Benchmark for C4H12N4O7Zn (P-1)

Volume: calculated: r2SCAN+rVV10 8.36 Å³/atom | measured: 8.97 Å³/atom (296 K, diffraction)